Crystal, Space group, System, Method, Calculated E_gap [eV], measured
Ga3P2As, P3m1, -, PBEsol, 1.18, -
WTiGe, P-62m, -, AM05, 0.00, -
InScYN3, P3m1, -, GW (G0W0@PBE), 1.97, -
ZnMgSi2N4, Pc, "ε_[010] = +1.2%, uniaxial", HSE06, 4.94, -
AlBAs2, I212121, -2% uniaxial strain along [001], HSE06@PBE, 1.33, -
YSeH, P-6m2, "+2.4% uniaxial deformation along [11-20], cell otherwise fixed", LDA, 1.18, -
HgCdBr2I2, P-4m2, "+1% uniaxial deformation along [110], cell otherwise fixed", B3LYP, 2.45, -
In3AlN4, C2/m, +1% uniaxial strain along [010], HSE06@PBE, 1.29, -
SiO2, C2/c, "ε_[001] = +0.8%, uniaxial", r2SCAN, 6.26, "unstrained SiO2 (quartz, P3121): band gap 9.0 eV (approximate)"
RbCuScN2, P-4m2, +3% uniaxial strain along [100], r2SCAN, 0.00, -
Zn3HgCd2S6, P3m1, -, HSE06@PBE, 1.78, -
beta-NaFeO2-type GaLiS2, -, -, HSE06@PBE, 4.07, "band gap 4.15 eV (orthorhombic Pna21, single crystal, optical absorption)"
SnSi6C7, R3m, "ε_[1-100] = -3%, uniaxial", GFN1-xTB (tight binding), 1.63, -
Ni4GeSi3, Pm, +2% uniaxial strain along [010], PW91, 0.00, -
Ga4NAs3, Cmmm, at p = 8 GPa, LDA, 0.00, -
SnHf3O8, Amm2, -, PBE, 2.84, -